Simulation summary

Q: What does HSEsol give for tetragonal WCd$_{2}$MgO$_{6}$ in I4/m, tetragonal?
A: The theoretical smallest direct gap is 3.35 eV, the theoretical density is 7.85 g/cc and the E$_{compound}$ − E$_{competing}$ phases is 82 meV/atom.

Task: estimate the r²SCAN result for monoclinic MnTlS$_{2}$ in C2/m, monoclinic.
Answer: atomic volume 25.7 Å^3/atom

Task: estimate the HSE06+D3 result for BiGaO3 in Cm.
Answer: atomic volume 12.6 Å^3/atom

Task: estimate the r²SCAN result for KInSn2 in C2221.
Answer: formation energy per atom -0.27 eV/atom

Task: estimate the r²SCAN result for orthorhombic BaLi$_{2}$Si in Pmmn, orthorhombic.
Answer: formation energy per atom -0.34 eV/atom

Q: What does r²SCAN give for Ga₂TlClF₆ in Pc?
A: The magnetic moment per atom is 0.00 μB/atom.

Task: estimate the PBE result for cubic caesium hexafluorobismuthate in Fm$\bar{3}$m, cubic.
Answer: theoretical density 2.94 g/cc

Task: estimate the HSE06 result for tetragonal CrRbCl$_{3}$ in I4/mcm, tetragonal.
Answer: HSE06 band gap 1.61 eV

Task: estimate the r²SCAN+rVV10 result for orthorhombic MgCaBaAs$_{2}$ in Cmc2$_{1}$, orthorhombic.
Answer: atomic volume 27.9 Å^3/atom

Q: What does r²SCAN give for cubic InCu$_{4}$Lu in F$\bar{4}$3m, cubic?
A: The formation energy per atom is -0.31 eV/atom.

Task: estimate the r²SCAN result for tetragonal Co$_{4}$CaKAs$_{4}$ in P4/mmm, tetragonal (non-spin-polarized).
Answer: bulk modulus B 65 GPa

Task: estimate the HSEsol result for LaOBr in P4/nmm.
Answer: theoretical smallest direct gap 5.08 eV and theoretical density 6.25 g/cc
When it is measured, the optical gap is 5.35 eV (powder, diffuse reflectance edge) and the density is 6.11 g/cm³ (PbFCl type, X-ray density from lattice constants, X-ray diffraction).

Task: estimate the r²SCAN result for La2YMn3P3O3 in Pmmn.
Answer: theoretical density 5.30 g/cc, E$_{compound}$ − E$_{competing}$ phases 8 meV/atom and atomization energy per atom 5.58 eV/atom

Task: estimate the r²SCAN result for TiTaNi6 in P-6m2.
Answer: theoretical density 10.30 g/cc, E$_{compound}$ − E$_{competing}$ phases 11 meV/atom, atomization energy per atom 5.46 eV/atom and DOS at the Fermi level 0.43 per eV per atom

Q: What does r²SCAN give for Fe3Pd in Fm-3m?
A: The theoretical density is 8.82 g/cc, the atomization energy per atom is 4.51 eV/atom and the DOS at the Fermi level is 0.614 per eV per atom.

Task: estimate the r²SCAN result for tetragonal RhLaLiO$_{4}$ in I4/mcm, tetragonal.
Answer: theoretical density 5.67 g/cc, E$_{compound}$ − E$_{competing}$ phases 265 meV/atom and atomization energy per atom 5.15 eV/atom